rhombohedral As2 Cs3 K3 (R-3m) was studied in MACE-MPA-0 (machine-learned potential), where its volume equals 53.2 Å³ per atom. Within PBE0, trigonal Al1 Ga2 N3 (P3m1) (-1% (0001) biaxial strain) is found to have a calculated smallest direct gap of 4.576 eV. Experiment gives Al1 Ga2 N3 (alloy, P63mc) a band gap of 4.09 eV (film, photoluminescence peak). Within GFN1-xTB (tight binding), trigonal Ge1 Si1 (P3m1) is found to have a shear modulus (Hill average) of 38.02 GPa, a Young's modulus (Hill average) of 97.80 GPa, an elastic constant C11 of 133.1 GPa, an elastic constant C12 of 53.07 GPa, an elastic constant C13 of 42.53 GPa and an elastic constant C33 of 143.3 GPa. Within PBEsol, Rb2MoOCl5 (I4mm) (-1% biaxial strain in the (110) plane) is found to have a largest spin moment on one atom of 0.808 μB, an energy relative to the unstrained cell of 0.468 meV/atom and a mean in-plane stress, positive in tension of -0.219 GPa.